Q: What does r²SCAN give for a neutral iron-on-zirconium antisite in NiFe3Zr2 in R-3m (24-atom cell) (remark: not the ground state)?
A: The DOS near EF (about ±0.4 eV) is 0.912 states/eV per atom, the spin polarization around the Fermi energy is -42.94 %, the net spin magnetic moment per cell is 24.04 μB and the highest spin magnetic moment among all atomic sites is 2.842 μB.

Task: estimate the r²SCAN result for a (001)-oriented surface of wolframite-type WFeO4 (9.8 Å film).
Answer: γ_surf 1.05 J/m²

Task: estimate the HSE06 result for palladium at the tin position in A15 SnV3 (1 in 8).
Answer: DOS near EF (about ±0.4 eV) 0.834 states/eV per atom

Task: estimate the PBEsol result for the neutral tin vacancy (next to 2 Ca, 2 Mg and 8 Sn) in Sn6MgCa in P4/mmm (32-atom cell, from the pure elements).
Answer: formation enthalpy 0.66 eV

Task: estimate the r²SCAN result for aluminum at the iron position in Fe2YGe2 in I4/mmm (1 in 10) (remark: doubtful: it includes the strain energy of another functional's geometry).
Answer: substitutional energy -0.76 eV

Task: estimate the r2SCANh result for the neutral barium vacancy (site 1 of 2) in NiBa3Sb2O9 in P-3m1 (30-atom cell).
Answer: calculated highest occupied to lowest unoccupied eigenvalue gap 0.000 eV, net spin magnetic moment per cell 2 μB and highest spin magnetic moment among all atomic sites 1.583 μB

Q: What does PBEsol give for the neutral niobium vacancy (site 2 of 3) in W2Nb5 in I4/mmm (35-atom cell, W-rich)?
A: The formation enthalpy is 3.92 eV.

Q: What does LDA give for L12 CoNi3 in Pm-3m?
A: The net magnetization is 0.88 Bohr magnetons per atom.
Experiment gives Co0.25Ni0.75 (alloy, fcc, Fm-3m) a saturation moment per atom of 0.876 μB (298 K).

Q: What does PBEsol give for the neutral chlorine vacancy in VAgK2Cl6 in P-3m1 (30-atom cell, from the pure elements)?
A: The formation enthalpy is 2.12 eV.

Q: What does vdW-DF-C09 give for a neutral Ti vacancy (site 1 of 2) in TiNbC in R3m (24-atom cell)?
A: The DOS near EF (about ±0.4 eV) is 0.613 states/eV per atom.

Task: estimate the r²SCAN result for lead at the indium position (10-fold site) in In2La3Ba in Pmc2_1 (1 in 8).
Answer: unit-cell edge length a 5.700 Å, unit-cell parameter b 10.03 Å, lattice parameter c 7.296 Å, mean distance between the dopant and its 10 nearest neighbours 3.630 Å and relative variation of the volume per atom -0.191 %

Q: What does r²SCAN give for a (100)-oriented surface of Ni6SiS2 in I4mm (3.5 Å film)?
A: The mean nearest-neighbour (NN) spacing is 2.205 Å, the slab thickness between the outermost nuclei is 3.002 Å and the shortest interatomic distance is 2.136 Å.

Q: What does mBEEF give for lead at the indium position in CsCl-type InRh in Pm-3m (1 in 16) (remark: doubtful: it includes the strain energy of another functional's geometry)?
A: The substitutional energy is 1.51 eV.

Task: estimate the r2SCAN+D3(BJ) result for a (100)-oriented surface of ordered Mg0.4Zn0.6S in I-4m2 (7.7 Å film).
Answer: calculated E_gap 3.29 eV

Q: What does r2SCAN+D3(BJ) give for a sheet of CoAsO4 in C2/m (4 layers)?
A: The cleaving energy is 0.37 J/m².

Task: estimate the r²SCAN result for GaCo2Y2 in P4/mbm.
Answer: unit-cell edge length a 7.046 Å and lattice parameter c 3.844 Å

Q: What does r²SCAN give for the (110) surface of MoPt2Ag in P4/mmm (5.9 Å film)?
A: The mean nearest-neighbour (NN) spacing is 2.700 Å, the slab thickness between the outermost nuclei is 4.101 Å and the shortest interatomic distance is 2.628 Å.

Q: What does r²SCAN give for RuLa4Mg in F-43m?
A: The unit-cell edge length a is 14.32 Å.
Experimentally, it has a = 14.336 Å (powder X-ray diffraction).

Task: estimate the r²SCAN result for a neutral aluminum-on-silicon antisite in pyrope (Al2Mg3Si3O12) (80-atom cell).
Answer: calculated largest energy gap near the Fermi level 5.976 eV and calculated highest occupied to lowest unoccupied eigenvalue gap 0.000 eV
When undoped Al2Mg3Si3O12 (pyrope, Ia-3d) is measured, the band gap is 8.7 eV (300 K, normal-incidence specular reflectance).

Task: estimate the PBEsol result for palladium at the magnesium position (3-fold site) in hexagonal Mg3BN3 (1 in 24) (remark: doubtful).
Answer: substitutional energy 3.63 eV

Q: What does HSE06 give for a (101)-oriented surface of AlNiHf4 in P4/mcc (6.1 Å film) (remark: doubtful: it includes the strain energy of another functional's geometry)?
A: The γ_surf is 1.90 J/m².

Task: estimate the HSE06 result for Y4LaSe5 in R-3m (remark: doubtful: it includes the strain energy of another functional's geometry).
Answer: E_form -2.03 eV per atom

Task: estimate the HSE06 result for a (0001)-oriented surface of AmCl3 in P6_3/m (8.2 Å film) (remark: doubtful: it includes the strain energy of another functional's geometry).
Answer: γ_surf 0.14 J/m²

Q: What does SevenNet-l3i5 (machine-learned potential) give for pyrochlore Sc2Ge2O7?
A: The cell volume per atom is 10.5 Å3/atom.